DFT results

Within r2SCAN, FrGaP [Immm] is found to have a density of electronic states g(E) within roughly 0.2 eV on either side of the Fermi level of 0.215 states/eV per atom. Within r2SCAN, v_Si^{0} (site 1 of 3) in ordered TiPtGe0.25Si0.75 [R3m] (relative to the pure elements, supercell of 36 atoms) is found to have an E_f of 4.4 eV. Hg_Al in Ir7Al [Fm-3m] (1/4 substitution) was studied in PET-MAD-S 1.6 (machine-learned potential), where its substitutional energy equals 3.3 eV. Within PBEsol+DMFT, Zn3V2O8 [R-3m] is found to have a calculated energy band gap of 3.2 eV. Measurements on Zn3V2O8 (Cmce) find a band gap of 2.96 eV (powder, UV-vis absorption edge with integrating sphere). Within PBEsol, the (111) surface of Ca6Mg2N [Fm-3m] (slab thickness = 5.9 Å) is found to have a specific surface energy of 0.6 J m⁻². Within LDA, La3YO6 [Cm] (remark: doubtful) is found to have a mh* (harmonic average over directions) of 2.199 m₀. Within PBEsol, the (100) surface of anti-K2NiF4-type K4OBr2 (slab thickness = 12.8 Å) is found to have an E_vac − E_VBM of 2.6 eV. Within PBEsol+D3(BJ), Hg4ZnSe4Te [Imm2] (remark: doubtful: it includes the strain energy of another functional's geometry) is found to have a formation energy of -0.2 eV per atom. V_Ce^{0} in CeRh3B2 [P6/mmm] (36-atom supercell) was studied in OFR2, where its density of electronic states g(E) within roughly 0.4 eV on either side of the Fermi level equals 0.707 states/eV per atom, its near-EF spin polarization equals 36.34 %, its M_tot per cell equals 3.256 μB and its maximum local spin moment equals 0.664 μB. Ru3Ir2NiAl2 [P4/mmm] was studied in HISS, where its calculated energy band gap equals 0.0 eV. The (001) surface of ZrCuGe [P4/nmm] (20.0 Å film) was studied in PBEsol, where its work function Φ equals 3.2 eV. A (10-10) film of Mg3Sc3Pd2Au (about 12 Å thick (on the ordered crystal's own axes)) was studied in vdW-DF-cx, where its work function Φ equals 2.8 eV.